Computed values

Task: estimate the PBE result for Ni<sub>3</sub>Ru<sub>3</sub>Sc<sub>2</sub>C<sub>2</sub> in P-4m2 (-1% isotropic strain within the (001) plane).
Answer: volume per atom 12.5 Å3/atom

Q: What does PBEsol give for Al<sub>2</sub>YLaO<sub>6</sub> in I-42m (uniaxially strained by +2.4% along [110])?
A: The volume per atom is 10.6 Å3/atom.

Task: estimate the PET-OMat-S (machine-learned potential) result for MoScC<sub>2</sub> in P6<sub>3</sub>/mmc.
Answer: volume per atom 11.1 Å3/atom

Task: estimate the PET-MAD-S 1.6+D3(BJ) (machine-learned potential) result for TaCl<sub>2</sub>Br<sub>2</sub> in Cm (under an applied pressure of 3 GPa).
Answer: volume per atom 23.9 Å3/atom

Task: estimate the MACE-MPA-0 (machine-learned potential) result for NbHfSr<sub>2</sub>O<sub>6</sub> in Pmmm.
Answer: volume per atom 13.9 Å3/atom

Q: What does PET-OMAD-S+D3(BJ) (machine-learned potential) give for ordered Sn<sub>0.5</sub>Si<sub>0.5</sub>S<sub>2</sub> in P2/m?
A: The volume per atom is 19.0 Å3/atom.

Task: estimate the r²SCAN result for AuPd in R-3m (+1.6% isotropic strain within the (0001) plane).
Answer: volume per atom 16.5 Å3/atom

Task: estimate the PET-MAD-S 1.6 (machine-learned potential) result for MoB in I41/amd (+1% uniaxial strain along [110]).
Answer: volume per atom 10.4 Å3/atom
Experimentally, unstrained MoB (I41/amd) has a volume of 10.23 Å³/atom (diffraction).

Q: What does PBE give for CoY<sub>2</sub>C<sub>4</sub> in Ibam?
A: The volume per atom is 13.0 Å3/atom.

Q: What does PBEsol give for AlB2-type niobium diboride (-2.4% isotropic strain within the (0001) plane)?
A: The volume per atom is 8.9 Å3/atom.

Task: estimate the PBEsol result for wurtzite gallium arsenide (+0.75% isotropic strain within the (0001) plane).
Answer: volume per atom 23.3 Å3/atom
As measured, unstrained GaAs (F-43m) has a volume of 22.59 Å³/atom (diffraction).

Task: estimate the PBEsol result for B1 scandium nitride.
Answer: volume per atom 11.2 Å3/atom
When it is measured, the volume is 11.46 Å³/atom (diffraction).

Task: estimate the PET-OMAD-S (machine-learned potential) result for Ag<sub>3</sub>AsSe<sub>3</sub> in R3c (+1.5% isotropic strain within the (0001) plane).
Answer: volume per atom 22.4 Å3/atom
In experiments on unstrained Ag3AsSe3 (R3c), the volume is 23.06 Å³/atom (diffraction).

Q: What does SevenNet-0 (machine-learned potential) give for AlNi<sub>4</sub>As<sub>3</sub> in P-6m2?
A: The volume per atom is 14.3 Å3/atom.

Q: What does r²SCAN give for ordered Sn<sub>0.2</sub>Ge<sub>0.1</sub>Si<sub>0.7</sub> in R3m (+3% isotropic strain within the (0001) plane)?
A: The volume per atom is 24.2 Å3/atom.

Q: What does PBEsol give for Ga<sub>2</sub>BP<sub>3</sub> in Imm2?
A: The volume per atom is 16.9 Å3/atom.

Q: What does PET-OMat-S (machine-learned potential) give for Zn<sub>4</sub>PbSe<sub>5</sub> in I4/mmm (under an applied pressure of 3 GPa)?
A: The volume per atom is 20.9 Å3/atom.

Q: What does BLYP give for ordered CdS<sub>0.25</sub>Se<sub>0.5</sub>Te<sub>0.25</sub> in Cm?
A: The volume per atom is 32.2 Å3/atom.

Q: What does PBEsol give for rock-salt yttrium monosulfide in Fm-3m?
A: The volume per atom is 20.3 Å3/atom.
In experiments on it, the volume is 20.65 Å³/atom (diffraction).

Task: estimate the PET-OMat-S (machine-learned potential) result for Mn2NiAgSb2 in R3m.
Answer: volume per atom 19.8 Å3/atom

Task: estimate the LDA result for SnSeTe in P63mc.
Answer: volume per atom 26.6 Å3/atom

Q: What does r²SCAN give for Sr<sub>3</sub>RbAsSe<sub>2</sub> in P4/mmm?
A: The volume per atom is 37.1 Å3/atom.

Q: What does PBEsol give for Nb<sub>2</sub>CN in P-3m1?
A: The volume per atom is 10.7 Å3/atom.

Task: estimate the LDA result for CoMn in Pm-3m.
Answer: volume per atom 10.7 Å3/atom

Task: estimate the optB88-vdW result for Ta2NbMoC4 in R3m.
Answer: volume per atom 11.0 Å3/atom

Q: What does PBEsol give for Cr<sub>2</sub>Ta<sub>3</sub>HfC<sub>6</sub> in C2 (FM spin arrangement)?
A: The volume per atom is 10.5 Å3/atom.

Q: What does GFN1-xTB (tight binding) give for W2MoS3Se3 in Cm (+0.8% biaxial strain in the (001) plane)?
A: The volume per atom is 18.2 Å3/atom.

Task: estimate the PBE result for AlBNP in Pmm2.
Answer: volume per atom 11.3 Å3/atom

Task: estimate the PET-OMat-S+D3(BJ) (machine-learned potential) result for Mo3WSe8 in Imm2.
Answer: volume per atom 19.8 Å3/atom

Task: estimate the PBE result for Y2Sc3N5 in C2/m.
Answer: volume per atom 12.8 Å3/atom

Q: What does MEAM (force field) give for B1 niobium carbide?
A: The volume per atom is 11.9 Å3/atom.
Measurements on it find a volume of 11.16 Å³/atom (diffraction).

Q: What does r²SCAN give for Al<sub>5</sub>Cu<sub>3</sub>Pt<sub>2</sub> in P4/mmm?
A: The volume per atom is 13.6 Å3/atom.